Computed values

crystal, space group, case, functional, remark, result, measured
In2Ga5As7, Cm, Cm order with 33% unlike pairs, HSE, doubtful: it includes the strain energy of another functional's geometry, "E − E(Cm order, 48% unlike pairs) 1.720 meV per atom", -
NbW₂Mo, P2/m, "biaxial ε∥ = +1%, (001) plane", SevenNet-0 (machine-learned potential), -, strain-induced change in total energy 2.469 meV per atom; direction-averaged in-plane stress σip (positive for tension) 2.416 GPa, -
HgRuAs2, R3m, -, GGA-PBEsol, -, formation energy per atom 0.30 eV/atom, -
RuNbO₄, Cmmm, -, PET-OMat-S (machine-learned potential), without LO-TO splitting, highest Γ-point phonon frequency 643 cm^-1, -
Sr₂SnMnO₆, P3̄m1, -, PBE0, not the ground state, maximum site-projected spin moment 2.626 Bohr magnetons, -
Ta₅N₆, P6₃/mcm, +1% [112̄0] uniaxial strain, GGA-PBE, -, strain-induced change in total energy 1.439 meV per atom; uniaxial stress σ (positive in tension) 4.267 GPa, -
Al₅BN₆, P3m1, pressure: 5 GPa, GGA-PBEsol, -, average electron effective mass 0.37 m0, -
PbSi₄C₅, I4̄, -, SevenNet-l3i5 (machine-learned potential), -, modulus of rigidity (Hill average) 111.2 GPa; polycrystalline Young's modulus (Hill) 276.6 GPa; elastic stiffness coefficient c11 301.3 GPa; elastic stiffness coefficient c12 103.9 GPa; elastic stiffness coefficient c13 134.4 GPa; elastic stiffness coefficient c33 271.6 GPa, -
hexagonal Ni2In, P63/mmc, -, GGA-PBE, -, volume 14.2 Å3/atom, volume = 13.56 Å³/atom (diffraction)
ordered Mg₀.₂₅Cd₀.₅Zn₀.₂₅Te, Cm, -, PBE0@PBE, -, theoretical minimum direct band gap 2.420 eV, -
Fe₂Ag₃Cu₂Ga, Pmmm, -, PET-OMat-S (machine-learned potential), without LO-TO splitting, highest Γ-point phonon frequency 212 cm^-1, -
Li2Se, Fm-3m, -, PW91, -, Poisson's ratio from the Hill-averaged bulk and shear moduli 0.172; longitudinal wave speed cL in a polycrystal 4.657 km s⁻¹; S-wave velocity of the polycrystalline material 2.931 km s⁻¹; elastic Debye temperature θD 363.5 K, -
ordered PdGe₀.₂₅Si₀.₇₅, Pm, -, SevenNet-0 (machine-learned potential), doubtful: it relaxed to a cell whose proportions differ from the given one's by over 8%, volume 15.3 Å3/atom, -
ordered Ba₀.₅Sr₀.₅TiO₃, Pmm2, -, LDA, -, average electron effective mass 0.62 m0, -
cinnabar-type HgTe, -, -, GGA-PBE, doubtful, unit-cell edge length a 4.739 Å, -
K2LiLuCl6, R-3m, -, r²SCAN, -, calculated density 2.956 g cm⁻³; mean nearest-neighbour (NN) spacing 2.697 Å; unit-cell edge length a 7.145 Å; length of lattice vector c 36.05 Å; mean bond length between the K site and its 12 nearest neighbours 3.612 Å, -
ordered Hf₀.₅Ti₀.₅Ge, Pmma, -, LAK, -, DOS near EF (about ±0.2 eV) 0.431 states/eV per atom, -
In₂AlAs₂Sb, P3m1, pressure: 1 GPa, r²SCAN, -, unit-cell edge length a 4.293 Å; length of lattice vector c 10.62 Å; calculated density 5.178 g cm⁻³; mean nearest-neighbour (NN) spacing 2.607 Å; smallest first-neighbour distance of indium 2.612 Å; maximum distance from In to its first-shell neighbors 2.731 Å, -
Na₄CoAl₂O₆, Pnnm, -, r²SCAN, -, total magnetic moment per atom 0.23 μB per atom, -
cubic perovskite BaNbO₃, -, -, WC, -, DOS near EF (about ±0.2 eV) 0.249 states/eV per atom, -
CsCl-type LiPd, -, -, WC, -, formation energy per atom -0.39 eV/atom, -
NbC, P-6m2, -, MACE-MPA-0 (machine-learned potential), -, modulus of rigidity (Hill average) 81.59 GPa; polycrystalline Young's modulus (Hill) 226.6 GPa; elastic stiffness coefficient c11 469.5 GPa; elastic stiffness coefficient c12 272.0 GPa; elastic stiffness coefficient c13 247.5 GPa; elastic stiffness coefficient c33 583.9 GPa, "NbC (Fm-3m): Young's modulus = 580 GPa; NbC (cubic, Fm-3m): shear modulus = 200 GPa (293 K)"
InAs, P6₃/mmc, -, LDA (VWN), doubtful: it includes the strain energy of another functional's geometry, ΔE relative to the ZB phase 183.3 meV per atom, -
In₂Ga₃AlAs₆, Cm, -, PET-OMat-S (machine-learned potential), -, volume 25.6 Å3/atom, -